First-principles data

Task: estimate the SevenNet-l3i5 (machine-learned potential) result for Hf2Ta2NbC5 (hafnium tantalum niobium carbide) in R-3m, #166.
Answer: ΔHf -0.79 eV atom⁻¹

Task: estimate the PBE0 result for Mo2S2SeTe in P3m1, #156 (+0.5% biaxial strain in the (0001) plane).
Answer: theoretical Eg 1.39 eV

Q: What does GFN1-xTB (tight binding) give for a 2D form of WS2 (tungsten disulfide) (-2% biaxial strain in its plane)?
A: The theoretical Eg is 0.00 eV.

Task: estimate the PET-MAD-S 1.6 (machine-learned potential) result for TiTaC2 in Pmmn (+1.5% shear strain between [001] and [100]).
Answer: strain energy Es 1.643 meV/atom and shear stress 3.420 GPa

Task: estimate the DFT-PBEsol result for LiC (lithium carbide) in Immm, #71 (+3% biaxial strain in the (010) plane).
Answer: distance from carbon to the furthest atom in its first coordination sphere 1.259 angstrom and ε⊥ (normal to the (010) plane) -0.402 %

Q: What does PBE+U give for Pb3VO4F in I4/mcm, #140?
A: The atomic volume is 16.0 Å³/atom.

Task: estimate the mBJ result for CsRbCd2F6 (cesium rubidium cadmium fluoride) in Fm-3m, #225 (+2% uniaxial strain along [111], other dimensions held).
Answer: CBM effective mass 0.56 m₀

Task: estimate the PET-OMAD-S (machine-learned potential) result for RhSb3 in Im-3.
Answer: B0 89 GPa
Experimentally, it has a bulk modulus of 95 GPa (skutterudite).

Task: estimate the rigid-ion Morse (force field) result for Li2CaGeO4 (lithium calcium germanate) in I-42m, #121 (-1% biaxial strain in the (001) plane).
Answer: atomic volume 11.0 Å³/atom
In experiments on unstrained Li2CaGeO4 (I-42m), the volume is 10.89 Å³/atom (diffraction).

Q: What does DFT-PBE give for the Ag-Au-Bi compound Ag2AuBi in F-43m, #216?
A: The theoretical Eg is 0.00 eV.

Task: estimate the PBE+D3(BJ) result for Al2SeS in P-6m2, #187 (P-6m2 order with 33% unlike pairs).
Answer: atomic volume 22.9 Å³/atom

Q: What does PET-OMat-S (machine-learned potential) give for InP (indium phosphide) in P6_3/mmc, #194?
A: The atomic volume is 21.6 Å³/atom.
In the lab, InP (F-43m) shows a volume of 25.27 Å³/atom (diffraction).

Task: estimate the DFT-r2SCAN result for the Li-Ag-Al compound LiAg2Al in P4/mmm, #123 (P4/mmm order with 33% unlike pairs) (remark: doubtful).
Answer: DOS within ~0.4 eV of EF 0.273 states/eV per atom and energy per atom referenced to the Fm-3m atomic arrangement 85.47 meV/atom

Task: estimate the PET-MAD-S 1.6 (machine-learned potential) result for HfNbSi4 (hafnium niobium silicide) in Amm2, #38.
Answer: atomic volume 15.4 Å³/atom

Q: What does DFT (LDA) give for Ge5C3 in Cm, #8?
A: The DOS within ~0.2 eV of EF is 0.119 states/eV per atom.

Q: What does MACE-MPA-0 (machine-learned potential) give for HfNbTi2O8 (hafnium niobium titanium oxide) in Pmmm, #47?
A: The Hill shear modulus is 82.67 GPa, the VRH-averaged elastic modulus E is 218.4 GPa, the Poisson's ratio (Hill) is 0.321, the speed of sound (longitudinal, polycrystalline) is 7.311 km s⁻¹, the polycrystalline transverse sound velocity is 3.753 km s⁻¹ and the Debye characteristic temperature from elastic data is 551.7 K.